| crystal | space group | system | theory | remark | atomic volume [Å³/atom] | measured |
|---|---|---|---|---|---|---|
| Hg3Ag3P2 | Pmmm | - | SevenNet-0 (machine-learned potential) | - | 26.7 | - |
| Cu6SnSb | Pmm2 | -1.5% uniaxial strain along [001] | DFT-PBE | - | 14.8 | - |
| W4Se5Te3 | P3m1 | uniaxial [1-100] strain of -1.5% | PET-OMat-S+D3(BJ) (machine-learned potential) | - | 21.4 | - |
| In2Ga2SeTe3 | Fmm2 | -1.5% biaxial strain in the (001) plane | DFT (LDA) | - | 26.0 | - |
| LaScSi2O7 | C2 | 4 GPa | SevenNet-0 (machine-learned potential) | - | 12.7 | - |
| magnesium telluride | P6_3mc | - | PET-OMat-S (machine-learned potential) | - | 34.5 | - |
| Al2TeSe | R3m | - | DFT (LDA) | - | 26.9 | - |
| SiGe | P-6m2 | uniaxial [11-20] strain of +0.8% | DFT-PBE | - | 22.1 | - |
| Hg2Cd4Se3Te3 | P3m1 | - | Stillinger-Weber (force field) | - | 30.7 | - |
| PbP | Fm-3m | 4 GPa | WC | - | 22.5 | - |
| KCo2In9 | P6/mmm | - | DFT-PBE | - | 24.4 | volume 23.63 Å³/atom (293 K, diffraction) |
| GeSi2O6 | C2 | - | rigid-ion Morse (force field) | - | 13.7 | - |
| niobium metal | Im-3m | - | PET-OMAD-S (machine-learned potential) | - | 17.5 | volume 18.07 Å³/atom (diffraction) |
| AlB2-type yttrium diboride | - | biaxially strained by +2% in the (0001) plane | PET-MAD-S 1.6 (machine-learned potential) | - | 12.7 | unstrained YB2 (P6/mmm): volume 12.12 Å³/atom (diffraction) |
| C2GeSi5 | Cm | - | DFT (LDA) | - | 14.7 | - |
| LuH3O3 | P6_3 | - | TPSS | doubtful: the cell may not be fully relaxed | 7.7 | - |
| Pb2SnO4 | P42/mbc | at 2 GPa | SevenNet-l3i5 (machine-learned potential) | - | 17.6 | - |
| β-lithium aluminide | - | - | RPBE | - | 16.5 | - |
| vanadium dichloride | C2/m | biaxially strained by -2% in the (001) plane | PET-OMat-S+D3(BJ) (machine-learned potential) | doubtful: it relaxed to a cell whose proportions differ from the given one's by over 8% | 20.3 | - |
| LuAuGe | P6_3mc | - | DFT (LDA) | - | 19.0 | volume 19.68 Å³/atom (diffraction) |
| Cr3Si-type V3Ni | - | - | SevenNet-0 (machine-learned potential) | - | 12.8 | - |
| fcc elemental silver | - | - | DFT-PBE | - | 18.1 | volume 17.06 Å³/atom (diffraction) |
| CoSnH3 | Cmcm | uniaxial [001] strain of +1.5% | DFT (LDA) | - | 9.5 | - |
| zinc-blende gallium antimonide | - | - | PET-OMat-S (machine-learned potential) | - | 30.0 | - |